First-principles data

| Formula | Symmetry | Case | Functional | Remark | Result | observed |
|---|---|---|---|---|---|---|
| (11-20)-oriented SrHSBr surface | P63mc | slab thickness = 11.7 Å | r2SCAN | - | calculated Eg (direct) 4.343 eV | - |
| La2Ni3GaGe4 | P-4m2 | neutral Ge interstitial, 30-atom cell, from the pure elements | PBEsol | - | defect formation enthalpy ΔHf 2.46 eV | - |
| Ta4Ba5O15 | P-3m1 | cadmium substituting for tantalum (3-fold site), on 1 of 4 sublattice sites | mBEEF | - | net magnetic moment of the simulation cell (spin only) 3.003 μB; highest spin moment of any atom 0.853 μB | - |
| (100)-oriented AlCuV surface | P4/nmm | slab thickness = 7.6 Å | r2SCAN | - | surface energy per unit area 2.19 J m⁻² | - |
| Cu2Pt3Co | Pmm2 | - | r2SCAN | - | calculated bandgap energy 0.00 eV | - |
| FeRbS2 | C2/c | - | PBEsol | - | average DOS within approximately ±0.2 eV of the Fermi level 0.723 states/eV per atom; spin polarisation of the electronic states near the Fermi level -65.79 %; highest spin moment of any atom 0.692 μB | ordered moment 1.83 μB (for Fe, ordered moment quoted from Bronger and co-workers) |
| AlPd7Ag | Imm2 | - | PBEsol | - | volume 14.6 Å^3/atom | - |
| Ga3AlP4 | C2221 | In substituting for Al, 1 in 8 | r2SCAN+rVV10 | - | substitution energy E_sub 0.91 eV | - |
| (010)-oriented RuYSi surface | Pnma | slab thickness = 8.6 Å | r2SCAN+rVV10 | doubtful: it includes the strain energy of another functional's geometry | surface energy per unit area 1.95 J m⁻² | - |
| SrSiVBiO8 | P3 | - | PBEsol | - | volume 13.3 Å^3/atom | - |
| NiO2 | - | sulfur substituting for oxygen in a sheet, on 1 of 24 sublattice sites | rev-vdW-DF2 | doubtful | E_vac − E_CBM 6.70 eV | - |
| (100)-oriented AuZr8 surface | I4/mmm | slab thickness = 4.8 Å | r2SCAN | - | average nearest-neighbor distance 2.955 Å; z_max − z_min of the slab's atomic positions 3.066 Å; shortest interatomic distance 2.831 Å | - |
| (010)-oriented SnAg2RaSe4 surface | I222 | slab thickness = 11.3 Å | PET-MAD-S 1.6 (machine-learned potential) | - | surface energy per unit area 0.29 J m⁻² | - |
| Bi3AsSe2 | C2/c | - | HISS | - | calculated bandgap energy 0.00 eV | - |
| ScGaAl | - | (001) film, about 8 Å thick (on the ordered crystal's own axes), with Ge for the outermost Ga | PBEsol | - | average nearest-neighbor distance 2.650 Å; thickness t measured between outermost atomic centres 6.544 Å; dNN between a substituted site and the rest of the film 2.559 Å | - |
| ordered PbS0.75Se0.25 | Cmmm | neutral selenium-on-lead antisite defect (site 3 of 4), 32-site supercell | HSE06 | - | calculated widest band gap in the vicinity of the Fermi level 0.879 eV; calculated electronic gap between occupied and empty levels 0.879 eV | - |
| (110)-oriented Ag5Pt4 surface | I4/mmm | slab thickness = 12.0 Å | PBEsol | - | surface energy per unit area 1.89 J m⁻² | - |
| (101)-oriented Al4NiSc2Si2 surface | I4/mmm | slab thickness = 7.8 Å | vdW-DF3-opt2 | - | average DOS within approximately ±0.2 eV of the Fermi level 0.529 states/eV per atom | - |
| WReS2Se2 | Cm | - | MS-B86bl | doubtful: it includes the strain energy of another functional's geometry | ΔEf -0.31 eV/atom | - |
| Ni4AuIn | F-43m | - | r2SCAN | not the ground state; doubtful | a 6.781 Å | - |
| rock-salt HfN | Fm-3m | lutetium substituting for hafnium, on 1 of 27 sublattice sites | r2SCAN+SOC | - | average DOS within approximately ±0.4 eV of the Fermi level 0.267 states/eV per atom | - |
| GaFeKH6 | C2 | - | PBEsol | - | effective mass of electrons 1.23 m0 | - |
| Ir3Si7 | Im-3m | neutral Si vacancy (next to 4 Ir), 40-atom cell, Ir-rich | SevenNet-0 (machine-learned potential) | - | defect formation enthalpy ΔHf -1.37 eV | - |
| RuSn3Pb5 | Amm2 | - | LDA | doubtful: it includes the strain energy of another functional's geometry | ΔEf 0.06 eV/atom | - |
| orthorhombic NiSi | Pnma | neutral silicon-on-nickel antisite defect, supercell of 32 atoms, under silicon-rich conditions | optPBE-vdW | doubtful: it includes the strain energy of another functional's geometry | defect formation enthalpy ΔHf 2.32 eV | - |
| Al3Au4La2Si | P-4m2 | neutral gold vacancy (site 1 of 3), 30-site supercell | HSE06 | - | average DOS within approximately ±0.4 eV of the Fermi level 0.407 states/eV per atom | - |
| (10-10)-oriented AuAg3Se2 surface | R32 | slab thickness = 8.4 Å | HSE06 | - | calculated bandgap energy 1.16 eV | bulk AuAg3Se2 (I4132): band gap 0.9 eV (powder, diffuse reflectance) |
| Au2V3 | I4/mmm | neutral vanadium vacancy (8-fold site), 25-site supercell | rVV10 | - | average DOS within approximately ±0.4 eV of the Fermi level 0.923 states/eV per atom | - |
| Sc3RhAl3Si2 | P-62m | Cd substituting for Al, 1 in 9 | HSE06 | - | substitution energy E_sub 0.95 eV | - |
| Li4SSe | P4/mmm | (101) surface, 10.0 Å film | PET-OMat-S+D3(BJ) (machine-learned potential) | - | surface energy per unit area 0.59 J m⁻² | - |
| InNbO4 | P2/c | Cr substituting for In, 1 in 4 | vdW-DF2 | doubtful: it includes the strain energy of another functional's geometry | substitution energy E_sub -0.96 eV | - |
| (100)-oriented Au2RhSc surface | I-4m2 | slab thickness = 6.1 Å | r2SCAN | - | average nearest-neighbor distance 2.784 Å; z_max − z_min of the slab's atomic positions 4.243 Å; shortest interatomic distance 2.727 Å | - |